Calculations on In2S3 (space group R-3c) (+1% biaxial strain in the (10-10) plane, other dimensions held) with PET-MAD-S 1.6+D3(BJ) (machine-learned potential) yield a softest optical mode frequency at q = 0 (negative if unstable) of 63.82 1/cm. With PET-OMAD-S (machine-learned potential), we obtain for Y3PdAg2 (space group P-3m1) (remark: without LO-TO splitting) a top zone-centre optical mode of 158 1/cm. Calculations on ZnRu2B2 (space group P4/mbm, No. 127) with MACE-MPA-0 (machine-learned potential) (remark: without LO-TO splitting) yield a top zone-centre optical mode of 615 1/cm. Calculations on CuSn2 (space group I4/mcm) with HSE06 yield a softest optical mode frequency at q = 0 (negative if unstable) of 67.75 1/cm. Calculations on Al3PAs2 (space group P3m1, No. 156) with PET-OMat-S+D3(BJ) (machine-learned potential) yield a softest optical mode frequency at q = 0 (negative if unstable) of 61.30 1/cm. With r2SCAN, we obtain for FrAu3S2 (space group P-3m1, No. 164) a mean atomic volume of 31 Å³/atom. With r²SCAN+rVV10, we obtain for Sc4NiIr3 (space group I4/mmm) (remark: doubtful: it includes the strain energy of another functional's geometry) an E_form of -1.0 eV/atom. Calculations on BaSr2Lu4O9 (space group R3) with PBEsol yield a bulk modulus K of 125 GPa. With HSE06+D3(BJ), we obtain for HSbS2 (space group C2/m) (+2.4% biaxial strain in the (010) plane) a calculated direct band gap of 2.189 eV, an E_strain of 3.365 meV per atom and a half-trace of the in-plane stress tensor (compression negative) of 1.030 GPa. Calculations on HgZn2Te3 (space group Imm2, No. 44) with MGGAC yield a harmonic mean of the directional hole effective masses of 0.291 m_e. With r2SCAN, we obtain for half-Heusler TiIrAs (space group F-43m, No. 216) a bulk modulus K of 186 GPa. Calculations on Na4GaI2Cl3 (space group Cm, No. 8) with PET-MAD-S 1.6 (machine-learned potential) yield a vt (polycrystal) of 1.858 km s⁻¹ and a Debye temperature (elastic) of 204.2 K. With r²SCAN+SOC, we obtain for TaTiSi (space group I4/mmm, No. 139) a mean atomic volume of 16 Å³/atom. With PET-OMat-S+D3(BJ) (machine-learned potential), we obtain for Hf3SeS4Te (space group P1, No. 1) an E_form of -1.5 eV/atom. With HISS, we obtain for Cd4S3Se (space group I4/mmm) a calculated energy band gap of 1.2 eV. With MN15-L, we obtain for cinnabar (mercury sulfide) (space group P3221, No. 154) (applied [0001]–[1-100] shear of +0.75%) a calculated direct band gap of 2.287 eV. In the lab, unstrained HgS (P3121) shows a band gap of 2.0 eV (red form). Calculations on sodium zirconate (Na2ZrO3) (space group C2/c, No. 15) with r2SCAN yield a static εr of 7. With LDA, we obtain for L12 TiCo3 (space group Pm-3m) (-1.2% biaxial strain in the (111) plane) a mean atomic volume of 10 Å³/atom. As measured, unstrained TiCo3 (Pm-3m) has a volume of 11.80 Å³/atom (diffraction). Calculations on Li2TeS (space group Cm) with PBEsol (remark: doubtful: it relaxed to a cell whose proportions differ from the given one's by over 8%) yield a mean atomic volume of 22 Å³/atom. With HSE06, we obtain for Au2Ag8InSb (space group C2/m, No. 12) (at 2.5 GPa) a calculated energy band gap of 0.0 eV. With LDA, we obtain for Ti5ZnAl4 (space group P4/mmm) a DOS within ~0.2 eV of EF of 0.935 states/eV per atom. With PET-OMat-S (machine-learned potential), we obtain for cadmium germanium nitride (CdGeN2) (space group I-42d, No. 122) (under biaxial strain of -0.8% in the (001) plane) an E_strain of 0.895 meV per atom and a half-trace of the in-plane stress tensor (compression negative) of -1.332 GPa. Calculations on beta-vanadium pentoxide (under biaxial strain of -2.4% in the (001) plane) with rVV10 yield a softest optical mode frequency at q = 0 (negative if unstable) of 87.79 1/cm. With PBEsol, we obtain for Be2CdZn2S5 (space group R3m) (+3% biaxial strain in the (11-20) plane) (remark: without LO-TO splitting) a top zone-centre optical mode of 594 1/cm. With HSE06, we obtain for Zr3AlC2N2 (space group P3m1, No. 156) a DOS within ~0.2 eV of EF of 0.196 states/eV per atom. With LDA, we obtain for Au2MnGeS4 (space group I-4, No. 82) a magnetization M of 0.0 μ_B/atom. With HSE06, we obtain for CmPt2 (space group Fd-3m, No. 227) a DOS within ~0.2 eV of EF of 0.331 states/eV per atom, a spin polarization P close to the Fermi level of 26.07 % and a maximum site-projected spin moment of 6.956 Bohr magnetons. With HSE06, we obtain for ordered Si0.5Sn0.5 (space group P-6m2, No. 187) (at 1 GPa) a mean atomic volume of 27 Å³/atom. Calculations on Ga2Al2NSb3 (space group Cm, No. 8) with PET-OMat-S (machine-learned potential) yield a mean atomic volume of 24 Å³/atom. Calculations on Cs2OsO2F4 (space group C2/m, No. 12) (uniaxial strain ε = +2.4% along [001]) with OFR2 yield a calculated energy band gap of 1.3 eV. Calculations on thortveitite-type scandium pyrogermanate (under biaxial strain of +1.5% in the (100) plane) with r2SCAN yield a softest optical mode frequency at q = 0 (negative if unstable) of -25.48 1/cm. With HSE06, we obtain for barium hexafluorostannate (BaSnF6) (space group Fm-3m, No. 225) (remark: without LO-TO splitting) a top zone-centre optical mode of 604 1/cm.